First-principles data

1. In<sub>2</sub>AlAsSb<sub>2</sub> [P3m1, trigonal]: GGA-PBEsol volume 30.6 A^3/atom
2. RbHg<sub>2</sub>BO<sub>3</sub>F<sub>2</sub> [R32, rhombohedral]: SevenNet-l3i5 (machine-learned potential) volume 21.4 A^3/atom
3. K<sub>4</sub>Ni<sub>8</sub>Ga [C2/m, monoclinic]: GGA-PBE volume 19.0 A^3/atom
4. CdZn<sub>3</sub>S<sub>2</sub>Te<sub>2</sub> [Cmm2, orthorhombic], +0.5% uniaxial strain parallel to [001]: GGA-PBE volume 26.4 A^3/atom
5. InAl2BP4 [P3m1], +1.5% uniaxial strain along [0001]: optB88-vdW volume 20.2 A^3/atom
6. cubic BAs [F-43m]: DFT-LDA volume 13.4 A^3/atom; vs measured: volume = 13.63 Å³/atom (diffraction)
7. hexagonal-diamond germanium [P6<sub>3</sub>/mmc, hexagonal], +3% uniaxial strain parallel to [11-20]: Tersoff (force field) volume 23.1 A^3/atom; vs measured: unstrained Ge (Fd-3m): volume = 22.63 Å³/atom (diffraction)
8. strontium hafnium oxide [R3m, rhombohedral], under 20 GPa: SevenNet-l3i5 (machine-learned potential) volume 12.9 A^3/atom
9. Sc3AlN4 [P-43m]: PET-MAD-S 1.6 (machine-learned potential) volume 13.4 A^3/atom
10. GaAlN2 [Pna21]: MACE-MPA-0 (machine-learned potential) volume 11.2 A^3/atom
11. L10 CuNi: r²SCAN volume 10.9 A^3/atom
12. NiHgAl<sub>4</sub> [R-3m, rhombohedral], -3% equibiaxial strain in (0001): GGA-PBEsol volume 16.9 A^3/atom